Computed values

Q: What does HSE give for SrGe (strontium monogermanide) (space group P2$_{1}$/m)?
A: The cell volume per atom is 29 A^3/atom.
As measured, SrGe (Cmcm) has a volume of 28.46 Å³/atom (diffraction).

Q: What does r2SCAN+rVV10 give for AlTe (space group R3m)?
A: The cell volume per atom is 31 A^3/atom.

Task: estimate the HSE06+D3 result for ordered BCl$_{1.5}$I$_{1.5}$ (space group P$\bar{6}$) (at a pressure of 0.5 GPa).
Answer: cell volume per atom 35 A^3/atom

Task: estimate the GGA-PBEsol result for CuAu$_{2}$Pt$_{3}$ (space group P$\bar{3}$m1) (-1.5% [1$\bar{1}$00] uniaxial strain).
Answer: cell volume per atom 15 A^3/atom

Q: What does r2SCAN+rVV10 give for GaSnAgF$_{6}$ (space group P3)?
A: The cell volume per atom is 13 A^3/atom.

Task: estimate the PET-OMat-S (machine-learned potential) result for KRbLaYTe4 (space group P2/m) (-1.6% biaxial strain in the (001) plane).
Answer: cell volume per atom 38 A^3/atom

Q: What does r²SCAN give for Sc$_{2}$SeO (space group R$\bar{3}$m)?
A: The cell volume per atom is 15 A^3/atom.

Task: estimate the MACE-MPA-0 (machine-learned potential) result for Mn2Fe4AlSn5 (space group Immm).
Answer: cell volume per atom 18 A^3/atom

Task: estimate the HSE result for C54 titanium digermanide (ε$_{biax}$ = +1% in the (100) plane).
Answer: cell volume per atom 16 A^3/atom
Measurements on unstrained TiGe2 (Fddd) find a volume of 15.97 Å³/atom (diffraction).

Q: What does r²SCAN give for MgHg2Zn2Se5 (space group I-4m2)?
A: The cell volume per atom is 26 A^3/atom.

Q: What does MACE-MPA-0 (machine-learned potential) give for ordered In$_{0.8}$Al$_{0.2}$As (space group I$\bar{4}$)?
A: The cell volume per atom is 28 A^3/atom.

Task: estimate the GGA-PBEsol result for Al$_{2}$GaN$_{3}$ (space group Cmc2$_{1}$).
Answer: cell volume per atom 11 A^3/atom